Al2In4AsPSb4 (space group C2), under 3 GPa pressure by PBEsol (remark: without LO-TO splitting) => ω_max(Γ) 372 cm-1
WRbCsF6 (space group P3m1) by OFR2 => mean atomic volume 17.3 Å3/atom
Sn2NbTiAs2 (space group P4mm) by r2SCAN (remark: without LO-TO splitting) => ω_max(Γ) 276 cm-1
KLiSnS2 (space group C2/m), at 1 GPa by HSE06 => longest K bond length in the first coordination shell 3.580 Å, relative volume change -6.562 %
Ba3As2Sb (space group P-62m) by PBEsol => frequency of the lowest Γ-point optical mode (negative values denote imaginary frequencies) 46.65 cm-1, average lattice thermal conductivity at room temperature 1.217 W/mK, 300 K lattice thermal conductivity (LTC) transverse to the c axis 1.316 W/mK, phonon thermal conductivity along the c-axis at room temperature 1.020 W/mK, isotopically pure lattice thermal conductivity κ_pure at room temperature, averaged over x, y and z 1.219 W/mK
K2ZnZrS4 (space group P2/m) by Hartree-Fock (remark: without LO-TO splitting) => ω_max(Γ) 340 cm-1
Li2Mg2SbBi (space group P4mm) by PET-OMat-S (machine-learned potential) => bulk elastic modulus 24 GPa
Zn4AgAu3 (space group R-3m), under 5 GPa pressure by AM05 => average DOS within approximately ±0.2 eV of the Fermi level 0.230 states/eV per atom
LiScSSe (space group R3m) by PBEsol => mean atomic volume 20.6 Å3/atom
Ca2Cu3 (space group Immm) by HSE06 => theoretical band gap Eg 0.00 eV
CaCuAgSi2 (space group I-4m2) by r2SCAN => phonon-limited basal-plane resistivity at room temperature 10.13 μΩ cm, phonon resistivity ρph parallel to c at room temperature 6.826 μΩ cm, EPC constant λ 0.240, electronic mean free path at room temperature 16.81 nm
PdP2O6 (space group Pmna), ε_[100] = +3%, uniaxial by HSE06 => frequency of the lowest Γ-point optical mode (negative values denote imaginary frequencies) 49.49 cm-1
TaLaSr2O6 (space group C2/m) by r2SCAN => heat of formation -3.40 eV/atom
Ga3Zr4Si5 (space group Cm) by WC => theoretical band gap Eg 0.00 eV
ordered AlAs0.6Sb0.4 (space group R3m) by PET-MAD-S 1.6+D3(BJ) (machine-learned potential) => bulk elastic modulus 62 GPa
MgSe (magnesium selenide) (space group R3m) by PBEsol => bulk elastic modulus 48 GPa [measured: MgSe (Fm-3m): bulk modulus = 62.8 GPa (powder, energy-dispersive X-ray diffraction under pressure)]